First-principles data

CoIr (P6₃/mmc) by DFT-PBEsol (remark: not the ground state) -> computed energy band gap 0.0 eV
Cr₃Ge (Pm3̄n), uniaxial strain ∥ [110]: -3% by DFT-PBE -> density of states within about 0.2 eV of the Fermi energy 0.774 states/eV per atom, E_strained − E_unstrained 11.69 meV per atom, uniaxial stress σ (positive in tension) -10.55 GPa
LaBi₃O₈ (Cm) by MACE-MPA-0 (machine-learned potential) -> formation enthalpy -1.6 eV/atom
TaVSe₂ (R3̄m) by DFT (LDA) (remark: doubtful) -> formation enthalpy -0.2 eV/atom
rock-salt InTe, uniaxial strain ∥ [001]: -3% by DFT-PBE -> atomic volume 31 Å³ per atom [measured: unstrained InTe (Fm-3m): volume 29.22 Å³/atom (diffraction)]
Na₂ZnSiO₄ (Pc), (001) biaxial strain, ε = -2.4% by revPBE (remark: doubtful) -> hole effective mass mh* harmonically averaged over directions 2.721 m_e
In₃GaTe₃Se (Immm), uniaxial strain ∥ [100]: +1.6% by DFT-PBEsol -> density of states within about 0.2 eV of the Fermi energy 0.404 states/eV per atom, uniaxial stress σ (positive in tension) 1.414 GPa
Pd4B3 (C2/c) by DFT-PBE -> density of states within about 0.4 eV of the Fermi energy 0.322 states/eV per atom
MnMoO4 (Cmmm), +1% biaxial strain in the (010) plane, other dimensions held by DFT (LDA) -> average nearest-neighbor distance 1.896 Å, minimum first-shell coordination distance d_min of Mo 1.942 Å, longest Mo–X distance (X = first-shell neighbor) 1.984 Å
TaNb₂VO₁₀ (Pm), +2% [010] uniaxial strain, lateral dimensions fixed by DFT-PBEsol -> computed direct band gap 1.560 eV
In₃Au₅O₄ (C2/m) by DFT-PBE -> lattice parameter c 6.257 Å, density 9.621 g/cm³, average nearest-neighbor distance 2.142 Å, angle between the a and c axes of the conventional cell 112.9 °
Ba₂AgSb (Fm3̄m), (110) biaxial strain, ε = +0.5% by MACE-MPA-0 (machine-learned potential) -> E_strained − E_unstrained 0.295 meV per atom, average in-plane stress (σxx + σyy)/2 (tensile > 0) 0.251 GPa
La₃FeAl₂O₉ (P4/mmm), +3% [001] uniaxial strain, lateral dimensions fixed by DFT-PBE -> average nearest-neighbor distance 2.068 Å, minimum first-shell coordination distance d_min of O 1.908 Å, longest O–X distance (X = first-shell neighbor) 2.097 Å
In₃GaAlP₅ (Imm2), +5.4% shear deformation between [100] and [010] by DFT-r2SCAN -> average nearest-neighbor distance 2.451 Å, minimum first-shell coordination distance d_min of P 2.394 Å, longest P–X distance (X = first-shell neighbor) 2.542 Å
Pt₃Pd₅Ge₈ (Pm), (100) biaxial strain, ε = +0.5% by MACE-MPA-0 (machine-learned potential) -> E_strained − E_unstrained 0.384 meV per atom, average in-plane stress (σxx + σyy)/2 (tensile > 0) 0.740 GPa
MgZnSiGeO₆ (R3), uniaxial strain ∥ [0001]: +0.5% by DFT-PBE -> average Poisson strain -0.072 %
rhombohedral Bi (R3̄m) by DFT-PBEsol -> atomic volume 34 Å³ per atom [measured: volume 34.99 Å³/atom (4 K, diffraction)]
Li₅BiO (F4̄3m), at 2 GPa by r2SCAN+D4 -> effective mass of electrons 0.09 m_e
α-cristobalite GeO₂ by DFT-PBEsol -> hole effective mass mh* harmonically averaged over directions 2.706 m_e, maximum zone-centre vibrational frequency of the computational cell 907.7 1/cm
PdNiSi₂ (Pmm2) by DFT-PBE -> atomic volume 13 Å³ per atom
GeTiO3 (Pm-3m) by DFT-PBE -> formation enthalpy -2.0 eV/atom
Ca₂FeMoBi₄ (P4̄m2), at 3 GPa by DFT-PBE -> density of states within about 0.2 eV of the Fermi energy 0.598 states/eV per atom, spin polarization near the Fermi level -15.79 %, largest on-site spin moment 2.423 Bohr magnetons
VB₂ (P6/mmm), constrained to the NbB₂ lattice by DFT-PBEsol -> average nearest-neighbor distance 2.000 Å, average V-site bond length (12 nearest neighbors) 2.428 Å
chalcopyrite CdSiAs₂ by DFT (LDA) -> computed direct band gap 0.652 eV [measured: band gap 1.6 eV]
NaLiNb₂O₆ (R3), +2.25% shear deformation between [0001] and [112̄0] by PET-OMat-S (machine-learned potential) -> E_strained − E_unstrained 0.574 meV per atom, tangential stress 0.655 GPa
PbZrO₃ (Amm2), (010) biaxial strain, ε = +1.6% by DFT-PBEsol -> hole effective mass mh* harmonically averaged over directions 0.616 m_e, E_strained − E_unstrained 4.476 meV per atom, average in-plane stress (σxx + σyy)/2 (tensile > 0) 3.295 GPa
Rh4CoPb2P (Pbam) by DFT-PBE -> a-axis length 6.211 Å, b-axis length 10.72 Å, lattice parameter c 3.930 Å
ordered In₀.₅Al₀.₅N (P3m1), uniaxial strain ∥ [11̄00]: +0.75% by DFT-PBEsol -> atomic volume 13 Å³ per atom
AuTlO₂ (P4mm) by MACE-MPA-0 (machine-learned potential) (remark: doubtful: it includes the strain energy of another functional's geometry) -> formation enthalpy -0.2 eV/atom
MnFe₃ (Cmmm) by DFT-PBE -> density of states within about 0.2 eV of the Fermi energy 0.942 states/eV per atom, average Fermi velocity 3.268 10⁵ m/s, spin polarization near the Fermi level 44.60 %, largest on-site spin moment 2.289 Bohr magnetons
La₂ScAlO₆ (Pm) by WC (remark: doubtful: it includes the strain energy of another functional's geometry) -> formation enthalpy -3.5 eV/atom
ZnGeN₂ (P6̄m2) by PET-OMat-S (machine-learned potential) (remark: doubtful: it includes the strain energy of another functional's geometry) -> formation enthalpy 0.7 eV/atom